{"formula": "In3Ga9Al12Ge2As22", "sg": "P1", "case": "two solute atoms near each other", "xc": "DFT (LDA)", "remark": "doubtful: it includes the strain energy of another functional's geometry", "energy of the pair relative to the two isolated defects [eV]": -0.259}
{"formula": "In4Ga3As7", "sg": "P1", "case": "neutral As-on-Ga antisite (site 2 of 3), 28-atom cell, from the pure elements", "xc": "hybrid DFT (HSE06)", "formation enthalpy [eV]": 2.33}
{"formula": "BiGaSe3", "sg": "P2_1/m", "case": "(001) face, 20.0 Å thick layer", "xc": "DFT (LDA)", "E_vac − E_VBM [eV]": 4.38}
{"formula": "Ag8Sn3", "sg": "C2/m", "case": "(100) face, 4.5 Å thick layer", "xc": "HISS", "remark": "doubtful: it includes the strain energy of another functional's geometry", "surface energy γ [J m⁻²]": 0.83}
{"formula": "rock-salt SnSe", "sg": "Fm-3m", "case": "Li substituting for Sn, 1 in 16", "xc": "DFT-PBEsol", "remark": "doubtful", "substitution energy E_sub [eV]": -1.24}
{"formula": "FrCrSe2", "sg": "R3m", "case": "P at the Se position (P_Se) (site 1 of 2), 1 in every 14 substituted", "xc": "optPBE-vdW", "total spin moment per cell [Bohr magnetons]": 20, "largest local magnetic moment (spin contribution) [Bohr magnetons]": 3.057}
{"formula": "Sc4Co6InGa", "sg": "P-3m1", "xc": "PBEsol+SOC", "remark": "doubtful", "magnetic moment [μB per atom]": 0.12}
{"formula": "perovskite-type TbRh3B", "xc": "DFT-PBEsol", "unit cell dimension a [Å]": 4.146, "measured": "a = 4.174 Å (cubic perovskite, powder XRD)"}
{"formula": "TaRu2Fe", "sg": "Fm-3m", "case": "(110) face, 6.5 Å thick layer", "xc": "DFT (LDA)", "remark": "doubtful: it includes the strain energy of another functional's geometry", "surface energy γ [J m⁻²]": 3.08}
{"formula": "Mg3Y3CuZnAl", "sg": "P-6", "xc": "DFT (r2SCAN)", "electronic DOS in a window of about ±0.4 eV centered on the Fermi energy [states/eV per atom]": 0.643}
{"formula": "Ir2RhNiAl4", "sg": "P4mm", "case": "neutral Ni-on-Ir antisite (Ni_Ir) (8-fold site), 32-atom cell, μ_i = μ_i(pure element)", "xc": "DFT-PBEsol", "formation enthalpy [eV]": 0.69}
{"formula": "CdHgZn8S2Te8", "sg": "Cm", "xc": "DFT-PBEsol", "ΔH_f [eV atom⁻¹]": -0.38}
{"formula": "vacancy-ordered double perovskite Rb2PdBr6", "case": "(110) face, 14.6 Å thick layer", "xc": "DFT (r2SCAN)", "calculated lowest direct band-gap energy E_dir [eV]": 0.786}
{"formula": "Hf4SSe6Te", "sg": "Cm", "xc": "vdW-DF2", "remark": "doubtful: it includes the strain energy of another functional's geometry", "ΔH_f [eV atom⁻¹]": -1.27}
{"formula": "Mn3Fe", "case": "(0001)-oriented film, ~12 Å slab cut parallel to {0001} of the hexagonal parent structure, with Sn occupying the outermost Fe sites", "xc": "DFT (LDA)", "electronic DOS in a window of about ±0.2 eV centered on the Fermi energy [states/eV per atom]": 1.182}
{"formula": "A15 Nb3Pt", "sg": "Pm-3n", "case": "Zn at the Pt position (Zn_Pt), 1 in every 8 substituted", "xc": "WC", "remark": "doubtful: it includes the strain energy of another functional's geometry", "substitution energy E_sub [eV]": 1.23}